full-Heusler LuPd2Sn: theory against experiment

### Resistivity at 300 K
| source | value | notes |
|---|---|---|
| experiment | 64.4 μΩ cm | polycrystal, 300 K, ac van der Pauw four-probe |
| r²SCAN | 42.21 μΩ cm | calculated |
| PBEsol | 42.52 μΩ cm | calculated |

### Lattice constant a
| source | value | notes |
|---|---|---|
| experiment | 6.64 Å | polycrystal, powder X-ray diffraction |
| PBEsol | 6.622 Å | calculated |
| r²SCAN | 6.665 Å | calculated |

### Superconducting temperature
| source | value | notes |
|---|---|---|
| experiment | 3.05 K | by transport measurements |
| experiment | 3.11 K | BiF3 type |
| anisotropic Eliashberg theory in PBEsol | 2.4 K | calculated |
| isotropic Eliashberg theory in PBEsol | 2.3 K | calculated |